First-principles data

According to DFT (PBEsol), monoclinic ordered CaCu2Te1.5Se0.5 (space group Cm, #8) (remark: doubtful) has a mean electronic dielectric constant ε_∞ of 11.35 and a directionally averaged long-wavelength refractive index of 3.369. According to DFT (r2SCAN), monoclinic NaAgLi2ZrO4 (space group Cm, #8) has an electron band mass of 0.61 m_0. At the DFT (PBEsol) level, monoclinic Al2ZnSnN4 (space group Pm, #6) (remark: without LO-TO splitting) shows a highest Γ-point phonon frequency of 722 1/cm. At the DFT (PBEsol) level, tetragonal LiSr2AuO4 (space group P4/mmm, #123) (remark: without LO-TO splitting) shows a highest Γ-point phonon frequency of 626 1/cm. At the DFT (PBEsol) level, AlIn3GeO8 (space group Cm) shows a formation enthalpy of -1.8 eV per atom. According to DFT (r2SCAN), tetragonal NaCa2SbO (space group P4/mmm, #123) (using the NaCa2AsO cell parameters) has a mean nearest-neighbor separation of 2.469 angstrom and a mean distance d_avg of the 12 nearest atoms from the Sb site of 3.253 angstrom. At the PBEsol+DMFT level, tetragonal Cu2GeS4 (space group I-42m, #121) shows a maximum dynamically screened moment of a d shell in the paramagnetic state of 0.015 μ_B, a largest instantaneous d-shell magnetic moment of 0.348 μ_B and a quasiparticle mass renormalisation of 1.002. In experiments on V3Au (Pm-3m), the volume is 15.57 Å³/atom (diffraction). According to PET-MAD-S 1.6 (machine-learned potential), A15 V3Au (space group Pm-3n, #223) has a mean atomic volume of 14 A^3/atom. According to MACE-MPA-0 (machine-learned potential), hexagonal SrNi2Ge (space group P6_3/mmc, #194) has a mean atomic volume of 20 A^3/atom. At the DFT (PBEsol) level, rhombohedral Be2Zn3S2Te3 (space group R3m, #160) shows a formation enthalpy of -0.5 eV per atom. When unstrained MgTe (F-43m) is measured, the band gap is 3.6 eV. At the mTASK level, MgTe (space group F-43m) (-3.6% uniaxial strain along [001], other dimensions held) shows a calculated min. direct gap of 5.387 eV. As measured, Sb2SSe2 (alloy, Pnma) has a band gap of 1.25 eV (nanostructure, optical absorption). According to r2SCAN+D3(BJ), monoclinic Sb2SSe2 (space group C2/m, #12) (remark: doubtful: the gap is so narrow that the bands may be crossed or inverted) has a calculated E_g of 0.1 eV. According to DFT (r2SCAN), orthorhombic CdMnTe2 (space group Pmm2, #25) (remark: not the ground state) has a hole effective mass m_h* harmonically averaged over directions of 0.232 m_0 and a max. atomic spin moment m_s of 4.606 μ_B. According to DFT (r2SCAN), monoclinic Co3Ag2Sn (space group C2/m, #12) has a longitudinal acoustic velocity (polycrystalline average) of 4.261 km s⁻¹, a transverse wave speed c_T in a polycrystalline solid of 2.093 km s⁻¹ and a Debye temperature from elastic constants of 283.5 K. According to DFT (r2SCAN), tetragonal Sc4Zr2ZnGaC2 (space group I4/mmm, #139) (remark: doubtful: the cell and its end members may not have kept one structure) has an E_mix (ref. Sc2ZrGaC and Sc2ZrZnC, both P4/mmm) of -13.84 meV per atom. Measurements on ZnSnAs2 (I-42d) at ambient pressure find a volume of 25.04 Å³/atom (diffraction). At the B3PW91 level, chalcopyrite ZnSnAs2 (2 GPa) shows a mean atomic volume of 25 A^3/atom. At the DFT (r2SCAN) level, Ag2ZnSiSeS3 (space group P1) (remark: doubtful) shows a hole effective mass m_h* harmonically averaged over directions of 0.895 m_0. According to DFT (LDA), trigonal Bi4Sb2S3 (space group P-3m1, #164) (biaxial ε_∥ = +2.25%, (0001) plane) has a calculated min. direct gap of 0.601 eV. At the DFT (PBEsol) level, rhombohedral CsBaN3O6 (space group R3, #146) shows an ε_s of 7. According to SevenNet-0 (machine-learned potential), HfNbMo2 (space group Fm-3m) (remark: without LO-TO splitting) has a highest Γ-point phonon frequency of 123 1/cm. According to DFT (LDA), monoclinic Ca3MgPAsI2 (space group Pm, #6) has an E_mix (ref. Ca4PAsI2 and Mg4PAsI2, both P2/m) of -15.26 meV per atom. According to DFT (PBEsol), monoclinic MgCd5S4Te2 (space group Cm, #8) (remark: doubtful) has a hole effective mass m_h* harmonically averaged over directions of 0.653 m_0. At the PBEsol+D3(BJ) level, hexagonal ordered GaTe0.5S0.5 (space group P6_3mc, #186) (+2.4% biaxial strain parallel to (0001), zero out-of-plane strain) shows a calculated min. direct gap of 0.522 eV. At the hybrid DFT (HSE06) level, Hg3CdSSe3 (space group R3m) (remark: doubtful: it includes the strain energy of another functional's geometry) shows a formation enthalpy of -0.2 eV per atom. According to DFT (r2SCAN), tetragonal AuAs (space group I4/mmm, #139) has a density of states within about 0.2 eV of the Fermi energy of 0.332 states/eV per atom, an avg. Fermi velocity v_F of 11.16 10⁵ m/s, a ħω_p (directional average) of 7.822 eV, an intraband plasma energy for polarisation parallel to the basal plane of 9.405 eV, a c-axis Drude plasma frequency of 2.579 eV and a ρ_0λ averaged over transport directions of 10.01 10⁻¹⁶ Ω m². At the DFT (r2SCAN) level, tetragonal ordered Ba3In0.5Ga0.5O5 (space group I-42m, #121) shows a mean atomic volume of 18 A^3/atom. According to DFT (r2SCAN), tetragonal Sc3TiIn4 (space group I4/mmm, #139) (using the LuSc3In4 cell parameters) has a lowest optical-branch frequency at the BZ center (negative for an imaginary mode) of 35.42 1/cm. At the mBEEF level, orthorhombic MgZr2O5 (space group Cmcm, #63) shows a calculated E_g of 5.0 eV. According to DFT (r2SCAN), NbWIr6 (space group P-6m2) has a density of states within about 0.2 eV of the Fermi energy of 0.431 states/eV per atom. According to hybrid DFT (HSE06), monoclinic HgGa2Se2Te2 (space group C2, #5) has a formation enthalpy of -0.5 eV per atom. At the DFT (r2SCAN) level, orthorhombic ordered In0.25Al0.75Sb (space group Pmm2, #25) (-1.6% axial strain in the [100] direction) shows a lowest optical-branch frequency at the BZ center (negative for an imaginary mode) of 47.56 1/cm, a mean electronic dielectric constant ε_∞ of 11.06 and a directionally averaged long-wavelength refractive index of 3.325. According to r2SCAN+SOC, Ge9Si (space group I-4) has a formation enthalpy of 0.0 eV per atom.